Calculated properties

K2ZnSn2Se6 (P4/ncc)
functional: AM05
a-axis lattice constant: 8.361 Å
c-axis lattice parameter: 19.585 Å
measured: a = 8.151, c = 19.57 Å (293 K, diffraction)

WAl4 (Cm)
functional: hybrid DFT (HSE06)
a-axis lattice constant: 5.238 Å
lattice constant b: 17.730 Å
c-axis lattice parameter: 5.214 Å
interaxial angle β: 99.95 deg

Bi2CdS4 (C2/m)
functional: LAK
a-axis lattice constant: 13.421 Å
lattice constant b: 4.056 Å
c-axis lattice parameter: 15.342 Å
interaxial angle β: 115.50 deg
measured: a = 13.12, b = 3.986, c = 14.623 Å (single crystal, 296.2 K, single-crystal X-ray diffraction, on the paper's own axes)

Zn2Mo3O8 (P6_3mc)
functional: r²SCAN0
a-axis lattice constant: 5.720 Å
c-axis lattice parameter: 9.887 Å
measured: a = 5.759, c = 9.903 Å (diffraction)

clinopyroxene calcium magnesium disilicate
functional: r²SCAN0
a-axis lattice constant: 9.708 Å
lattice constant b: 8.868 Å
c-axis lattice parameter: 5.229 Å
interaxial angle β: 105.95 deg
measured: a = 9.752, b = 8.926, c = 5.248 Å (powder XRD, on the paper's own axes)

calcite-type magnesium carbonate
functional: PBE+D3
a-axis lattice constant: 4.662 Å
c-axis lattice parameter: 15.022 Å
measured: a = 4.633, c = 15.016 Å (magnesite)

Li2In2GeS6 (Cc)
functional: HSEsol
a-axis lattice constant: 12.150 Å
lattice constant b: 7.089 Å
c-axis lattice parameter: 12.107 Å
interaxial angle β: 110.18 deg
measured: a = 12.165, b = 7.084, c = 12.131 Å (single crystal, 296 K, single-crystal diffraction, on the paper's own axes)

SrBi2Nb2O9 (Cmc21)
functional: HSEsol
a-axis lattice constant: 24.762 Å
lattice constant b: 5.509 Å
c-axis lattice parameter: 5.526 Å
measured: a = 25, b = 5.506, c = 5.506 Å (diffraction, on the paper's own axes)